{"compound": "ScSbSeTe2", "system": "2D form", "method": "r²SCAN", "unit-cell edge length a [angstrom]": 4.148, "thickness excluding van der Waals radii [angstrom]": 6.950}
{"compound": "rhombohedral Zr5C2N3", "space_group": "R-3m, no. 166", "method": "PBE", "unit-cell edge length a [angstrom]": 3.285, "lattice constant c [angstrom]": 40.16}
{"compound": "hexagonal silicon dioxide (SiO2)", "space_group": "P6_322, no. 182", "system": "Si-site B, 1 in 12", "method": "PBEsol", "unit-cell edge length a [angstrom]": 5.011, "lattice constant c [angstrom]": 8.506, "volumetric strain based on volume per atom [%]": -3.680}
{"compound": "zirconium pentatelluride (ZrTe5)", "system": "2D form", "method": "PBE", "unit-cell edge length a [angstrom]": 4.060, "lattice parameter b [angstrom]": 13.79, "thickness excluding van der Waals radii [angstrom]": 5.396}
{"compound": "tetragonal Eu-Hg-Cd compound Eu2HgCd", "space_group": "I4/mmm, no. 139", "method": "PBE", "unit-cell edge length a [angstrom]": 5.526, "lattice constant c [angstrom]": 7.807, "calculated density [g cm⁻³]": 8.594, "average nearest-neighbor distance [angstrom]": 3.383, "average distance d_avg from Eu to the 8 nearest atoms [angstrom]": 3.383}
{"compound": "InGa2P2Sb", "space_group": "I-4m2", "method": "PBEsol", "unit-cell edge length a [angstrom]": 4.104, "lattice constant c [angstrom]": 17.46, "calculated density [g cm⁻³]": 4.945, "average nearest-neighbor distance [angstrom]": 2.466, "minimum nearest-neighbour distance [angstrom]": 2.414}
{"compound": "trigonal SrZn2Sb2 (strontium zinc antimonide)", "space_group": "P-3m1, no. 164", "method": "PBE", "unit-cell edge length a [angstrom]": 4.568, "lattice constant c [angstrom]": 7.738, "measured": "a = 4.503, c = 7.721 Å (polycrystal)"}
{"compound": "rhombohedral TiTaC2 (titanium tantalum carbide)", "space_group": "R-3m, no. 166", "system": "C-site S, 7.14% S", "method": "PBEsol", "unit-cell edge length a [angstrom]": 3.128, "lattice constant c [angstrom]": 15.29, "⟨d_NN⟩ (dopant site, 6-fold coordination) [angstrom]": 2.380, "volumetric strain based on volume per atom [%]": 3.169}
{"compound": "trigonal SnSi2 (tin silicide)", "space_group": "P-3m1, no. 164", "system": "Si-site P (next to 1 Si and 3 Sn), 1 in 16", "method": "PBE", "unit-cell edge length a [angstrom]": 4.160, "lattice constant c [angstrom]": 10.07, "⟨d_NN⟩ (dopant site, 4-fold coordination) [angstrom]": 2.542, "volumetric strain based on volume per atom [%]": -0.402}
{"compound": "rock-salt HfN", "space_group": "Fm-3m", "system": "Mo substituting for Hf, 1 in 16", "method": "LDA", "unit-cell edge length a [angstrom]": 4.455, "⟨d_NN⟩ (dopant site, 6-fold coordination) [angstrom]": 2.252, "volumetric strain based on volume per atom [%]": -0.784}
{"compound": "trigonal Ta2Mo2S7Se", "space_group": "P3m1, no. 156", "system": "S-site Cl (site 7 of 7), 1 in 21", "method": "PBE+D3(BJ)", "unit-cell edge length a [angstrom]": 3.237, "lattice constant c [angstrom]": 24.25, "⟨d_NN⟩ (dopant site, 3-fold coordination) [angstrom]": 2.513, "volumetric strain based on volume per atom [%]": -0.035}
{"compound": "cubic hafnium(IV) telluride (HfTe2)", "space_group": "Fd-3m, no. 227", "system": "Hf-site Ti, 1 in 16", "method": "r²SCAN", "unit-cell edge length a [angstrom]": 11.51, "⟨d_NN⟩ (dopant site, 6-fold coordination) [angstrom]": 2.822, "volumetric strain based on volume per atom [%]": -0.877}
{"compound": "Pt2GeSi", "space_group": "Pmn21", "method": "PBEsol", "unit-cell edge length a [angstrom]": 3.638, "lattice parameter b [angstrom]": 5.707, "lattice constant c [angstrom]": 5.983, "calculated density [g cm⁻³]": 13.12, "average nearest-neighbor distance [angstrom]": 2.457, "minimum nearest-neighbour distance [angstrom]": 2.419}
{"compound": "Al2Cu", "space_group": "P-3m1", "method": "PBEsol", "unit-cell edge length a [angstrom]": 2.849, "lattice constant c [angstrom]": 6.141}
{"compound": "rhombohedral InGa2AlAs4 (indium gallium aluminum arsenide)", "space_group": "R3m, no. 160", "system": "Ga-site Zn (site 1 of 4), 1 in 12", "method": "r²SCAN", "unit-cell edge length a [angstrom]": 4.080, "lattice constant c [angstrom]": 80.37, "⟨d_NN⟩ (dopant site, 4-fold coordination) [angstrom]": 2.469, "volumetric strain based on volume per atom [%]": -0.172}
{"compound": "PbSnSe2Te", "space_group": "R3m", "method": "rVV10", "unit-cell edge length a [angstrom]": 4.214, "lattice constant c [angstrom]": 29.54, "calculated density [g cm⁻³]": 6.705, "average nearest-neighbor distance [angstrom]": 2.914, "mean interlayer d-spacing [angstrom]": 9.847}